Crystal & Space group & Case & Theory & Volume [Å³ per atom] & lab value \\
\hline
Fe2Pd3Ni3 & Pmmm & -3% biaxial strain in the (001) plane & DFT (LDA) & 11.7 & - \\
Cu-Co compound Cu13Co2 & C2/m & - & EAM (force field) & 11.7 & - \\
NiSi & C2 & - & DFT (r2SCAN) & 11.1 & NiSi (Pnma): volume = 12.10 Å³/atom (diffraction) \\
RbMgBiCl6 & P312 & at 4.5 GPa & hybrid DFT (HSE06) & 26.8 & - \\